* Co5AgAl6 [Cmmm]: SCAN+rVV10 density of states within about 0.4 eV of the Fermi level 0.335 states/eV per atom, spin polarisation near the Fermi level 21.98 %, largest spin moment on one atom 0.960 μB
* AgGaTe2 [P-4m2]: vdW-DF-cx volume 30.7 Å³ per atom; vs expt.: AgGaTe2 (I-42d): volume 29.51 Å³/atom (diffraction)
* MnNi2 [C2/m], +0.75% [010] uniaxial strain: PET-OMat-S (machine-learned potential) volume 10.7 Å³ per atom
* C12H12F12 [P-1]: HSE06 calculated smallest direct gap 8.154 eV
* CaNiAl3O7 [Cmme]: PBE+U volume 12.6 Å³ per atom
* K4ThS4 [C2/m]: SevenNet-l3i5+D3(BJ) (machine-learned potential) shear modulus (Hill average) 12.98 GPa, Young's modulus (Hill average) 33.50 GPa, Poisson's ratio (Hill average) 0.290, longitudinal speed of sound in a polycrystal 3.833 km/s, transverse speed of sound in a polycrystal 2.083 km/s, elastic Debye temperature 218.2 K
* MgPd2Ag [Fm-3m]: optB88-vdW density of states within about 0.2 eV of the Fermi level 0.226 states/eV per atom, shear modulus (Hill average) 24.08 GPa, Young's modulus (Hill average) 67.36 GPa, energy relative to the P4/mmm structure 8.06 meV/atom, Poisson's ratio (Hill average) 0.399
* In4Ga2Se5S [P3m1], 2 GPa: vdW-DF hole mass (harmonic mean over directions) 0.183 m_e
* BeCu2F4 [I-42m]: PBEsol onset of strong absorption (10 per μm) 2.740 eV, reflectance at 589 nm 10.36 %, refractive index at 589 nm 1.923, extinction coefficient at 589 nm 0.192, refractive index at 193 nm 1.600, extinction coefficient at 193 nm 0.455
* CdHg4Se2Te3 [C2/m], 1.5 GPa: r2SCAN density of states within about 0.2 eV of the Fermi level 0.428 states/eV per atom
* SrCa2N2 [P-3m1]: vdW-DF3-opt2 formation energy -0.88 eV per atom
* TlAgCdS2 [P2/c]: r2SCAN mean distance from the Tl site to its 6 nearest neighbours 3.347 Å
* Hf2CSe [P63/mmc], +0.8% biaxial strain in the (0001) plane: r2SCAN volume 16.0 Å³ per atom
* Fr9Bi2Sb [Immm], -2.25% biaxial strain in the (010) plane: r2SCAN volume 54.0 Å³ per atom
* C [C2/m], +1% uniaxial deformation along [100], cell otherwise fixed: HSE06 calculated smallest direct gap 6.079 eV, hole mass (harmonic mean over directions) 0.497 m_e; vs expt.: unstrained C (diamond, Fd-3m): smallest direct gap 7.3 eV (Γ25'v to Γ15c), hole mass 0.75 m_e (300 K, density-of-states)
* Co4NiPd3 [R-3m]: EAM (force field) lowest optical phonon at the zone centre (negative if imaginary) 87.79 cm⁻¹
* VPt3 [P63/mmc]: HSE06 density of states within about 0.2 eV of the Fermi level 0.585 states/eV per atom, spin polarisation near the Fermi level 71.08 %, largest spin moment on one atom 1.531 μB; vs expt.: VPt3 (phase not stated): ordered moment 1 μB (for V, 1.7 K, atomically ordered)
* FePt2Zn [P4/mmm]: BLYP (remark: doubtful: it includes the strain energy of another functional's geometry) formation energy -0.37 eV per atom
* TiNbSe [P4/nmm]: SOGGA density of states within about 0.2 eV of the Fermi level 0.623 states/eV per atom
* CoPtNi2 [P4/mmm]: PET-OMat-S (machine-learned potential) elastic constant C44 131.0 GPa, Poisson's ratio (Hill average) 0.277, longitudinal speed of sound in a polycrystal 4.956 km/s, transverse speed of sound in a polycrystal 2.754 km/s, elastic Debye temperature 397.3 K
* FeZn6 [Fm-3m], FM ordering: PBEsol (remark: doubtful) spin polarisation near the Fermi level 13.81 %
* GaIn3AlN5 [R3m], -0.75% [11-20] uniaxial strain: r2SCAN+D4 energy relative to the unstrained cell 0.457 meV/atom, uniaxial stress, positive in tension -1.447 GPa
* Au4CuAg4 [I-42m]: r2SCAN density of states within about 0.2 eV of the Fermi level 0.254 states/eV per atom
* SnVF5 [Immm], FM ordering: GAM calculated band gap 0.00 eV
* SbB7P6As2 [P3m1]: SCAN density of states within about 0.4 eV of the Fermi level 0.058 states/eV per atom
* Cu4ZnCdGe2S2Se6 [Cm], at 3 GPa: HSE06 lattice constant a 10.91 Å, lattice constant b 7.863 Å, lattice constant c 7.820 Å, density 5.518 g/cm³, mean distance to the nearest neighbour 2.315 Å, shortest distance from Zn to its first shell of neighbours 2.379 Å
* BaBiTe2F [C2/m]: HSE06+D3(BJ) volume 30.2 Å³ per atom
* B3Al5As3P5 [R3m]: r2SCAN calculated smallest direct gap 0.869 eV
* V4Nb [R-3m]: MACE-MPA-0 (machine-learned potential) (remark: without LO-TO splitting) highest zone-center phonon 247 cm⁻¹
* Pt2RhAl3 [P4/mmm]: r2SCAN (remark: doubtful) lattice constant a 2.936 Å, lattice constant c 9.757 Å
* In3GaAl3As7 [R3m]: r2SCAN volume 25.2 Å³ per atom
* C6Cl2N4S2 [P2_1/c], 4 GPa: r2SCAN+D3(BJ)-ATM electron effective mass 1.32 electron masses